Calculated properties

I₃Sc₂(100) (C2/m); band alignment in G0W0 (on r2SCAN's bands) (remark: about 0.6 eV more on a face of like energy); G₀W₀ ionisation potential (IP): 4.64 eV; EA (G0W0, most stable surface): 3.54 eV
cubic O₃SrV (Pm-3m); r²SCAN; formation enthalpy: -3.04 eV/atom
AsGa₂₃N₂₄O₂₄Zn₂₄ (Cm); r²SCAN; formation enthalpy: -1.05 eV/atom
O₄₈PbSr₇Ta₁₆ (Cm); r2SCANh; formation enthalpy: -3.24 eV/atom
β-BeO(100); HSE06, as a correction to r2SCAN+rVV10; ionisation potential at the HSE06 level: 8.25 eV; depth of the HSE06 conduction band edge below the vacuum level at the most stable surface: -0.87 eV; vs lab value: BeO (P63mc): electron affinity 1.5 eV
SbS7F48 (Im-3m); rev-vdW-DF2; formation enthalpy: -1.78 eV/atom
Li4CuAgGe2 (I-42d), neutral Cu vacancy; r2SCAN+rVV10; vacancy-induced change in total magnetic moment: 0.00 Bohr magnetons
Li₃N₂Y (Ia-3); r²SCAN; formation enthalpy: -0.94 eV/atom
Bi₄HgPd₆Sr(10-1) (P-1); r²SCAN; surface energy: 0.57 J m⁻²
Ag2CdSiS4 (Pmn21); HSEsol; calculated energy gap: 2.18 eV; vs lab value: band gap 2.56 eV (powder, diffuse reflectance)
AlAsGaP (R3m); HSE06 with spin-orbit coupling where it matters, at 300 K; HSE06 hole DOS mass: 0.55 mₑ
IrZn4 (I4/m); r²SCAN; density: 10.96 g cm⁻³; signed distance to the hull of all other phases (positive above): 38 meV atom⁻¹; E_coh per atom: 2.81 eV/atom; D(E_F): 0.31 per eV per atom
La2Mg7 (R-3m); r2SCAN+rVV10; density: 3.08 g cm⁻³; signed distance to the hull of all other phases (positive above): 43 meV atom⁻¹; E_coh per atom: 2.45 eV/atom; D(E_F): 0.73 per eV per atom
BiNdO₄(021) (C2/c); r²SCAN; adsorption energy for H₂O bound to a cationic metal or metalloid centre: -0.75 eV; adsorption energy for NH₃ bound to a cationic metal or metalloid centre: -0.71 eV; ΔΔE_ads(H₂O − NH₃) at a metal/metalloid ion site: -0.05 eV
N₁₁Si₆Y₃ (P4bm); r2SCAN+rVV10; modulus of rigidity: 103 GPa; Young's modulus: 252 GPa
NaNbO₃ (Pnma); r²SCAN; average volume per atom: 12.9 Å³/atom; vs lab value: NaNbO3 (Pbcm): volume 11.88 Å³/atom (diffraction)
BaSe₂ (C2/c); r2SCAN+rVV10; magnetic moment per atom: 0.00 μ_B/atom
F₃₂Ni₃Y₈Zn (C2/m); r2SCAN+U; modulus of rigidity: 40 GPa; Young's modulus: 106 GPa
Ag₂GeHgS₂Te₂(101) (C2), slab: large; the study of adsorption in HSE06 (starting from r2SCAN+rVV10's structures); HSE06 adsorption energy of CO: -0.17 eV
B₂Co₂Zr (I4/mmm); r²SCAN; formation enthalpy: -0.61 eV/atom
FeHf₃N (Cmcm); r²SCAN; elongation of the equilibrium crystal habit: 1.05; ECS flatness: 1.02; area fraction of the dominant facet family in the Wulff shape: 29 %; average surface energy γ_avg of the Wulff particle: 2.149 J m⁻²; ΔE_f (5 nm particle): -0.607 eV/atom; ECS sphericity: 0.94
GdFeNi4 (P-6m2), (20-21) surface; r²SCAN; surface energy: 1.95 J m⁻²
Pt₃Sc₂Si₅(010) (Cmc2₁); r²SCAN (remark: on (010), C next to Sc, H to Sc and Si); DFT-r2SCAN reaction barrier for CH₄ dissociation from the adsorbed molecular precursor: 1.41 eV; dissociative adsorption barrier of gas-phase CH₄ (r2SCAN): 1.353 eV; E_TS(CH₄ dissociation, r²SCAN): 1.35 eV
AuRu₄Sc₅ (P4/mmm), face: (1 1 0); r²SCAN; E_surf of the energetically most favourable (110) termination: 1.52 J m⁻²; work function Φ of the (110) surface (lowest-energy termination): 3.91 eV